DFT results

| Crystal | Symmetry | System | experiment | Method | Result |
|---|---|---|---|---|---|
| CaScMg7Sn | Amm2 | H interstitial (H_i) | - | r²SCAN | binding energy of a single interstitial H atom 0.95 eV; volume change on inserting one H atom -1.7 Å³; change in total magnetic moment of the cell on adding one H atom 0.52 μB |
| LuBi3O6 | Cm | element: O, temperature: 1200, vacancies: 2 | - | PET-MAD corrected by r2SCAN+U, by classical dynamics | base-10 logarithm of the oxygen tracer diffusivity D* (or its upper bound) at 1200 K and 2% vacancies on the O sublattice, by MD using a DFT-corrected machine-learning potential -5.09 cm²/s; log O-ion conductivity (or upper bound) at 1200 K with 2% O vacancies 0.35 log₁₀ of S/cm; activation energy of oxygen self-diffusion with 2% vacancies on the oxygen sublattice from molecular dynamics with a DFT-corrected interatomic potential 0.40 eV |
| Ba2HfO4 | I4/mmm | - | - | HSE | computed minimum direct band gap 5.05 eV; bandgap calculated with spin–orbit coupling (SOC) 4.84 eV |
| Be2GaPN4 | Pc | interstitial Na | - | the study of a defect (r2SCAN, against HSE06's band edges) | ΔEf of the defect at midgap under optimal growth conditions for its formation 5.28 eV; formation energy of interstitial Na at mid-gap, referenced to elemental Na 5.04 eV |
| Fe2O2(TeO3) | P-1 | - | - | r2SCAN+U | bulk modulus K 53 GPa |
| Ni3AuN | Cmcm | (130) surface, no spin | - | r²SCAN | work function φ 5.03 eV |
| BaLaPt2Si6 | Amm2 | - | - | r²SCAN | shear modulus G 64 GPa; Young's modulus E 160 GPa |
| rutile-type zirconia | - | - | ZrO2 (monoclinic, P21/c): smallest direct gap = 5.3 eV (electron energy loss spectroscopy); ZrO2 (phase not stated): band gap = 5.8 eV (gate oxide), density = 6.1 g/cm³ (ceramic, hot isostatically pressed) | HSE | computed minimum direct band gap 5.28 eV; bandgap calculated with spin–orbit coupling (SOC) 5.24 eV; density 5.35 g/cc; energy relative to competing phases 51 meV/atom |
| Y4Zr5W2C8 | C2/m | - | - | r²SCAN | largest site-resolved magnetic moment 0.06 μB; magnetization 0.00 T; absolute value of the spin polarization at EF 0.00 % |
| barium nickelate | P63/mmc | - | - | r²SCAN | density 6.49 g/cc; energy relative to competing phases 134 meV/atom; cohesion energy 4.87 eV per atom |
| InGa3O6 | P-1 | - | (In0.25Ga0.75)2O3 (alloy): band gap = 4.55 eV (PLD film); In0.5Ga1.5O3 (alloy, monoclinic beta-Ga2O3 type (dominant), C2/m): band gap = 4.55 eV (film) | HSE | computed minimum direct band gap 3.73 eV; bandgap calculated with spin–orbit coupling (SOC) 3.71 eV; density 6.10 g/cc; energy relative to competing phases 20 meV/atom |
| CoNi2GeAs | Pnma | (101) surface, slab: large | - | RPBE | adsorption energy of atomic hydrogen at the GGA-RPBE level -0.61 eV; adsorption energy of atomic chlorine at the GGA-RPBE level -1.00 eV; RPBE adsorption energy of H relative to that of Cl 0.39 eV |
| LiSr2Zn2As3 | P63/mmc | - | - | r2SCAN+rVV10 | shear modulus G 38 GPa; Young's modulus E 93 GPa |
| Ag6Re2O8TeSe | P21 | - | - | r²SCAN | computed band gap 1.27 eV |
| BaSrS2 | R-3m | - | - | r2SCAN+rVV10 | formation energy per atom -2.46 eV per atom |
| MgPt2Al2 | I4/mmm | (112) surface | - | GGA-PBEsol | surface energy γ 1.30 J m-2 |